Computed values

1. InGa3Se2S2 (space group P3m1), Zn substituting for In, 1 in 4: PBE+D3(BJ) (remark: doubtful: the moment doesn't fit the electron count, so bands are partly filled on this k-mesh) total spin moment m<sub>s</sub> of the cell 0.555 μ_B, largest atomic spin magnetic moment 0.025 μ_B
2. Pb<sub>6</sub>S<sub>3</sub>SeTe<sub>2</sub> (110) surface (space group P2/m, #10), 11.5 Å film: PBE average nearest-neighbor distance ⟨d<sub>NN</sub>⟩ 2.870 Å, distance between the top and bottom atomic planes of the slab 10.72 Å, shortest interatomic contact 2.663 Å
3. CuSnO<sub>2</sub>, Ag substitutional on Cu in a sheet, 25% Ag: PBE (remark: doubtful) electronic density of states near the Fermi level (within about 0.4 eV) 0.398 states/eV per atom
4. Mg<sub>2</sub>CdZnO<sub>4</sub> (11-20) surface (space group R-3m, #166), 6.1 Å film: PBEsol ionization potential 4.88 eV
5. SnSi5 (space group P31m): HSE06@PBE calculated largest eigenvalue gap in the neighborhood of the Fermi level 0.928 eV, calculated ε(lowest unoccupied) − ε(highest occupied) 0.928 eV
6. L12 Fe<sub>3</sub>Pt (111) surface, 8.5 Å film: PBEsol (remark: doubtful) electronic density of states near the Fermi level (within about 0.2 eV) 1.216 states/eV per atom
7. niobium disulfide (space group P6<sub>3</sub>mc, #186), sheet, 2 layers: PBE+D3(BJ) electronic density of states near the Fermi level (within about 0.2 eV) 0.585 states/eV per atom
8. fcc nickel (001) surface, 5.3 Å film: PBEsol E<sub>vac</sub> − E<sub>F</sub> 4.99 eV; vs measured: work function 5.22 eV ((001) face)
9. Mg2VBr6 (space group P-31m), Mn substituting for Mg, 1 in 6: r2SCAN total spin moment m<sub>s</sub> of the cell 14 μ_B, largest atomic spin magnetic moment 4.488 μ_B
10. CuZn3 (space group P63/mmc), (0001) surface, 4.3 Å film: PBE E<sub>vac</sub> − E<sub>F</sub> 4.46 eV
11. In<sub>2</sub>GaP<sub>2</sub>Sb (11-20) surface (space group P3m1, #156), 8.5 Å film: PET-MAD-S 1.6 (machine-learned potential) specific surface energy 0.47 J m-2
12. MoFeP (001) surface (space group Pnma, #62), 13.3 Å film: PBE (remark: doubtful: it includes the strain energy of another functional's geometry) specific surface energy 2.74 J m-2
13. orthorhombic GeS (space group Pnma), sheet, 2 layers: LDA electron affinity (EA) 3.75 eV; vs measured: GeS (Pnma): electron affinity 4.11 eV (photoemission ionisation energy minus band gap)
14. ordered Ge<sub>0.5</sub>Si<sub>0.5</sub>O<sub>2</sub> (space group C222<sub>1</sub>, #20), N substitutional on O (site 2 of 2), 12.5% N: PW91 total spin moment m<sub>s</sub> of the cell 1 μ_B, largest atomic spin magnetic moment 0.296 μ_B
15. CdPb<sub>3</sub>O<sub>4</sub> (space group P4mm, #99), sheet, 2 layers: rev-vdW-DF2 electron band mass 0.48 m_0
16. HfZrGe<sub>2</sub>O<sub>8</sub> (space group I-4, #82), neutral vacant Ge site (site 1 of 2), 24-atom cell: LDA total spin moment m<sub>s</sub> of the cell 4 μ_B, largest atomic spin magnetic moment 0.564 μ_B
17. EuO, (110) film, about 9 Å thick, with Gd for the outermost Eu: r2SCAN (remark: doubtful) net spin moment 1.76 μB per atom
18. potassium yttrium tetrafluoride (11-20) surface (space group R-3m, #166), 4.0 Å film: rev-vdW-DF2 ionization potential 8.05 eV
19. CoPd (11-20) surface (space group R-3m, #166), 4.0 Å film: LDA (remark: doubtful: it includes the strain energy of another functional's geometry) specific surface energy 2.58 J m-2
20. LaPd2Sb2 (space group P4/nmm): PBEsol electronic density of states near the Fermi level (within about 0.4 eV) 0.407 states/eV per atom
21. BiSbSe<sub>2</sub>Te (space group R3m, #160), I substitutional on Te, 1 in 7: r²SCAN+D3(BJ) a-axis length 4.208 Å, lattice parameter c 29.58 Å, mean dopant–neighbour distance over the 6 closest atoms 3.339 Å, ΔV<sub>atom</sub>/V<sub>atom</sub> 1.329 %
22. HfRhSi (space group P-62m, #189): r2SCAN mean atomic volume 15.7 Å³ per atom
23. YCd<sub>4</sub>SbSO<sub>3</sub> (space group P4mm, #99): PBE mean atomic volume 20.1 Å³ per atom
24. GaAl2Sb3 (space group P3m1), (11-20) surface, 8.7 Å film: WC electron affinity (EA) 3.92 eV